When La$_8$As$_3$Te$_4$S in R$\bar{3}$m is calculated with r2SCAN+rVV10, the volume is 31 Å³ per atom.

When CoIrPt$_6$ in I4/mmm is calculated with r²SCAN, the volume is 15 Å³ per atom.

When Ag$_5$Au$_{12}$Ga$_2$ in C2/m is calculated with r²SCAN, the volume is 18 Å³ per atom.

When C$_2$H$_4$O in P2$_1$/c is calculated with r2SCAN+rVV10, the volume is 8 Å³ per atom. As measured, C2H4O (P21/c) has a volume of 8.99 Å³/atom (100 K, diffraction).

We ran r²SCAN on Ca$_2$Ir$_3$Ga$_5$ in Ibam and found that its volume is 18 Å³ per atom.

We ran r²SCAN on Pd$_2$AuSn in Fm$\bar{3}$m and found that its volume is 17 Å³ per atom.

We ran r²SCAN on RbBe$_2$F$_5$ in C2 and found that its volume is 14 Å³ per atom. When RbBe2F5 (P1) is measured, the volume is 14.31 Å³/atom (diffraction).

We ran r²SCAN on BaCaMg17 in R3m and found that its volume is 26 Å³ per atom.

We ran r²SCAN on Hf$_3$NbZn$_8$ in P3m1 and found that its volume is 16 Å³ per atom.

We ran r2SCAN+rVV10 on KInNbCl$_6$ in P$\bar{3}$1c and found that its volume is 30 Å³ per atom.

When Cs$_3$CeY$_2$Te$_6$ in C2/m is calculated with r2SCAN+rVV10, the volume is 40 Å³ per atom.

When Y3Co2Ni in P4/mmm is calculated with r²SCAN, the volume is 19 Å³ per atom.